DFT results

[PBE+D3(BJ)] Ga2O3 (P-1, no. 2), neutral vacancy on the O sublattice (VO) (site 1 of 3), 30-site supercell: calculated widest gap near the Fermi level = 2.094 eV, calculated gap between filled and empty levels = 2.094 eV [measured: undoped Ga2O3 (C2/m): band gap 4.9 eV (bulk)]
[LAK] Bi3SbTe6 (Cm, no. 8), neutral Te interstitial (Te(i)), 30-site supercell: calculated widest gap near the Fermi level = 0.540 eV, calculated gap between filled and empty levels = 0.540 eV
[HSEsol] B1 MgO: calculated widest gap near the Fermi level = 6.382 eV, calculated gap between filled and empty levels = 6.382 eV [measured: band gap 7.8 eV (rock-salt, approximate)]
[DFT-LDA] Hf2Zr2SnS10 (P-3m1, no. 164): calculated widest gap near the Fermi level = 0.617 eV, calculated gap between filled and empty levels = 0.617 eV
[r2SCAN meta-GGA] Cd5STe4 (Cm, no. 8): calculated widest gap near the Fermi level = 0.715 eV, calculated gap between filled and empty levels = 0.715 eV
[DFT (PBE)] Zn5S4Se (Cm, no. 8): calculated widest gap near the Fermi level = 1.496 eV, calculated gap between filled and empty levels = 1.496 eV
[DFT (PBEsol)] Ge3Si3N8 (R3), neutral Si-on-Ge antisite, 28-atom cell: calculated widest gap near the Fermi level = 3.059 eV, calculated gap between filled and empty levels = 3.059 eV
[r2SCAN meta-GGA] RbZn4As3 (P4/mmm, no. 123): calculated widest gap near the Fermi level = 0.285 eV, calculated gap between filled and empty levels = 0.285 eV [measured: band gap 0.58 eV (polycrystal, Arrhenius fit of intrinsic resistivity above 595 K)]
[HSE06@PBE] Na2BrF (P4/mmm), Cl substituting for Br, 1 in 8: calculated widest gap near the Fermi level = 5.900 eV, calculated gap between filled and empty levels = 5.900 eV
[DFT (PBE)] Ge9Si (Cm, no. 8): calculated widest gap near the Fermi level = 0.411 eV, calculated gap between filled and empty levels = 0.411 eV
[HSE06 hybrid DFT] Cu2GaAlO4 (P-3m1, no. 164), Cd at the Ga position (CdGa), substituted fraction x = 1/4: calculated widest gap near the Fermi level = 2.294 eV, calculated gap between filled and empty levels = 0.000 eV, net spin moment of the cell = 1 μB, largest spin moment on one atom = 0.132 μB [measured: undoped CuAl0.5Ga0.5O2 (alloy, R-3m): band gap 2.84 eV (optical absorption)]
[r2SCAN meta-GGA] In5Al2P6As (Imm2), Sn substituting for In (site 3 of 5), 20% Sn: calculated widest gap near the Fermi level = 0.782 eV, calculated gap between filled and empty levels = 0.000 eV
[DFT-LDA] SbI3Cl8 (P-1, no. 2): calculated widest gap near the Fermi level = 0.777 eV, calculated gap between filled and empty levels = 0.777 eV
[r²SCAN+D4] Hg2SO4 (P2/c), neutral Hg vacancy, 28-atom cell: calculated widest gap near the Fermi level = 2.024 eV, calculated gap between filled and empty levels = 2.024 eV
[HSE06 hybrid DFT] CsIO3 (R3m, no. 160), neutral O interstitial (O(i)), 35-site supercell: calculated widest gap near the Fermi level = 3.707 eV, calculated gap between filled and empty levels = 3.707 eV [measured: undoped CsIO3 (R3m): band gap 4.2 eV (powder)]
[HSEsol] t-Se, substitutional Te (TeSe), x_Te = 5.56%: calculated widest gap near the Fermi level = 0.828 eV, calculated gap between filled and empty levels = 0.828 eV [measured: undoped Se (hexagonal, P3121): band gap 1.74 eV (300 K, direct)]
[HSE06 hybrid DFT] MgGaAlO4 (Imma, no. 74): calculated widest gap near the Fermi level = 5.461 eV, calculated gap between filled and empty levels = 5.461 eV
[HSE06@PBE] In4AlP5 (I-4, no. 82), As at the P position (AsP) (next to 4 In), substituted fraction x = 1/15: calculated widest gap near the Fermi level = 1.758 eV, calculated gap between filled and empty levels = 1.758 eV [measured: Al0.2In0.8P (P63mc): band gap 1.8 eV (nanostructure, 300 K, broad cathodoluminescence peak assigned to the shell)]
[HSE06@PBE] Cs2HgS2 (P21/c, no. 14): calculated widest gap near the Fermi level = 3.325 eV, calculated gap between filled and empty levels = 3.325 eV
[DFT (PBEsol)] GaAlN2 (P3m1, no. 156), Si at the Al position (SiAl) (site 2 of 3), substituted fraction x = 1/12: calculated widest gap near the Fermi level = 2.323 eV, calculated gap between filled and empty levels = 0.000 eV
[PBE0@PBE] Be3CS (P3m1, no. 156), neutral interstitial O atom (O(i)), 35-atom supercell, -1.2% in-plane biaxial strain, (0001)-oriented in the ordered crystal's frame: calculated widest gap near the Fermi level = 3.344 eV, calculated gap between filled and empty levels = 3.344 eV
[PBE0@PBE] InOBr (Pmmn, no. 59), S at the Br position (SBr), x_S = 12.5% (remark: doubtful): calculated widest gap near the Fermi level = 2.369 eV
[PBE+D3(BJ)] Ga2S2Te (I41md, no. 109), neutral vacancy on the S sublattice (VS), 30-site supercell: calculated widest gap near the Fermi level = 1.417 eV, calculated gap between filled and empty levels = 1.417 eV
[HSE06@PBE] Ge2SSe (Pmn21, no. 31), Sn at the Ge position (SnGe) (next to 3 S), substituted fraction x = 1/16: calculated widest gap near the Fermi level = 1.368 eV, calculated gap between filled and empty levels = 1.368 eV [measured: undoped Ge2SSe (alloy, Pnma): band gap 1.28 eV (optical absorption)]